ordered Ta₁.₅Nb₁.₅VN₄ (space group P3m1), (0001) biaxial strain, ε = -0.8%
functional: PBEsol
relative change in the (0001) interplanar spacing: 0.291 %

Al3GaP4 (space group P-43m), +1.6% biaxial strain in the (111) plane, other dimensions held
functional: HSE06@PBE
computed minimum direct band gap: 2.267 eV

ZrNb₃Si₂Ge₂ (space group Pmm2)
functional: PBEsol
mean density of states in a window of roughly ±0.2 eV centred on E_F: 0.547 states/eV per atom

ordered W₀.₅Mo₀.₅SSe (space group P6̄m2)
functional: PBE0
computed bandgap: 2.05 eV
lab value: W0.5Mo0.5SSe (alloy, P63/mmc): optical gap 1.74 eV (nanostructure, UV-Vis absorbance)

CdGe₂Br₆ (space group P3̄m1)
functional: LDA
electron effective mass m*: 0.32 m_0

MoAg (space group P-6m2)
functional: LDA
remark: without LO-TO splitting
highest-frequency Γ mode without LO–TO splitting: 209 cm^-1

Na₂VF₆ (space group P3̄1m)
functional: PET-OMat-S (machine-learned potential)
V/N: 13.4 A^3/atom

ordered MoSe₁.₅Te₀.₅ (space group P3m1), +0.75% [0001] uniaxial strain
functional: PBE+D3(BJ)
remark: doubtful
static dielectric constant ε_0: 16.2

B2NAs (space group R3m), on the lattice of B2NP
functional: PBEsol
mean density of states in a window of roughly ±0.2 eV centred on E_F: 0.085 states/eV per atom

ordered Cs₀.₅Rb₀.₅ (space group P4/mmm)
functional: PBE
remark: without LO-TO splitting
highest-frequency Γ mode without LO–TO splitting: 43 cm^-1

CuTl₅Se₈ (space group P4̄2m)
functional: LDA
formation energy from the elements: -0.16 eV/atom

HgPbSTe (space group R3m)
functional: PET-OMat-S (machine-learned potential)
second-order elastic constant C11: 44.03 GPa
second-order elastic constant C12: 23.30 GPa
second-order elastic constant C13: 14.10 GPa
second-order elastic constant C33: 27.76 GPa
second-order elastic constant C44: -5.63 GPa